Within DFT-r2SCAN, tetragonal VFe8 (I4/mmm) is found to have a volume per atom of 12 A^3/atom.
Ba8IrZn2 (C2/m) was studied in r2SCAN+rVV10, where its volume per atom equals 50 A^3/atom.
orthorhombic MoPt3 (Pmmn) was studied in DFT-r2SCAN, where its volume per atom equals 15 A^3/atom.
Within r2SCAN+U+rVV10, monoclinic BiMn2I8 (C2/m) is found to have a volume per atom of 44 A^3/atom.
Within DFT-r2SCAN, orthorhombic La2RhIrIn4 (Amm2) is found to have a volume per atom of 23 A^3/atom.
orthorhombic Ba2SrCu (Cmcm) was studied in r2SCAN+rVV10, where its volume per atom equals 44 A^3/atom.
monoclinic RbReCl6 (C2/c) was studied in r2SCAN+rVV10, where its volume per atom equals 25 A^3/atom.
rhombohedral SrCaNBr (R3m) was studied in DFT-r2SCAN, where its volume per atom equals 22 A^3/atom.
Within DFT-r2SCAN, tetragonal Nb3Ir4Ga (P4/mmm) is found to have a volume per atom of 15 A^3/atom.
Within r2SCAN+rVV10, monoclinic InSn(BF4)F2 (C2) is found to have a volume per atom of 19 A^3/atom.
tetragonal Pd12SnBi3 (P4/mmm) was studied in DFT-r2SCAN, where its volume per atom equals 17 A^3/atom.
Mn2Pd6Sn (P-1) was studied in DFT-r2SCAN, where its volume per atom equals 15 A^3/atom.
rhombohedral TlLaSe2 (R-3m) was studied in r2SCAN+rVV10, where its volume per atom equals 32 A^3/atom.
W2RhPt2 (C2/m) was studied in DFT-r2SCAN, where its volume per atom equals 15 A^3/atom.
Within DFT-r2SCAN, orthorhombic CaAgAu (Imm2) is found to have a volume per atom of 23 A^3/atom.
tetragonal Si2H6Se (P43212) was studied in r2SCAN+rVV10, where its volume per atom equals 14 A^3/atom. Experimentally, Si2H6Se (P43212) has a volume of 14.95 Å³/atom (diffraction).